Computed values

Compound & Space group & Case & experiment & Functional & Remark & Mean atomic volume [A^3/atom] \\
\hline
h-magnesium monoxide & - & uniaxially strained by +1.5% along [0001] & unstrained MgO (Fm-3m): volume = 9.33 Å³/atom (diffraction) & AM05 & - & 11.5 \\
Mo$_{3}$W$_{2}$ & R$\bar{3}$m & - & - & PBEsol & - & 15.8 \\
Al$_{2}$BiLaO$_{6}$ & I$\bar{4}$2m & - & - & MACE-MPA-0 (machine-learned potential) & - & 11.2 \\
MgZn & Pm-3m & at 7.5 GPa & - & LDA & - & 14.8 \\
Pt7NiGe2Si6 & Pm & +1.6% uniaxial strain along [100] & - & LDA & - & 14.8 \\
AlGaSb$_{2}$ & P$\bar{4}$m2 & pressurized to 4 GPa & - & PBE & - & 28.1 \\
zinc tin nitride (ZnSnN$_{2}$) & R3m & - & - & PBEsol & - & 13.5 \\
thallium antimony disulfide (TlSbS$_{2}$) & R$\bar{3}$m & - & TlSbS2 (P-1): volume = 26.66 Å³/atom (diffraction) & PBEsol & - & 24.7 \\
Al$_{2}$InAs$_{3}$ & P3m1 & - & - & PBEsol & - & 24.6 \\
hexagonal caesium magnesium chloride & - & -3% equibiaxial strain in (0001) & - & PBE & - & 28.3 \\
Ir$_{2}$Sr & Fd$\bar{3}$m & +1% equibiaxial strain in (001) & - & PW91 & - & 19.6 \\
LiH & Fm-3m & -2.4% biaxial strain in the (111) plane & unstrained LiH (Fm-3m): volume = 8.16 Å³/atom (diffraction) & PBE & - & 7.8 \\
MgZnO2 & Pmmn & -1% biaxial strain in the (010) plane & - & PBEsol & - & 9.4 \\
ReMoW$_{2}$S$_{8}$ & P3m1 & - & - & GFN1-xTB (tight binding) & doubtful: it relaxed to a cell whose proportions differ from the given one's by over 8% & 17.3 \\
hcp Ag & P63/mmc & - & volume = 17.81 Å³/atom (diffraction) & LDA & - & 16.1 \\
Al$_{3}$InO$_{6}$ & Cm & -2.25% equibiaxial strain in (100) & - & PBEsol & - & 10.4 \\